## rutile TiO2, (001) biaxial strain, ε = -1.2%
GFN1-xTB (tight binding) results
strain energy: 2.128 meV/atom
average in-plane stress (σ_xx + σ_yy)/2 (tensile > 0): -3.127 GPa

## trigonal CsScMoWO8 in P3m1
HSEsol results
calculated energy band gap: 5.30 eV

## trigonal AuAlTe2 in P3m1
SevenNet-0 (machine-learned potential) results
lowest optical-branch frequency at the BZ center (negative for an imaginary mode): 33.79 cm^-1

## trigonal HfMo3N4 in P-3m1
GGA-PBE results
DOS within ~0.2 eV of E_F: 0.363 states/eV per atom

## CdAg2Sn in Fm-3m
GGA-PBE results
remark: doubtful: the cell is unstable against strain in DFT
C11: 62.60 GPa
C12: 68.69 GPa
C44: 12.67 GPa

## hexagonal WSe3 in P6/mmm
PET-OMAD-S (machine-learned potential) results
atomic volume: 31.4 Å3/atom

## tetragonal V2O5 in I4/mmm
GGA-PBE results
atomic volume: 15.6 Å3/atom
measured: V2O5 (Pmmn): volume = 12.91 Å³/atom (diffraction)

## tetragonal CdPbSe2 in P-4m2
GGA-PBEsol results
remark: without LO-TO splitting
highest-frequency Γ mode without LO–TO splitting: 161 cm^-1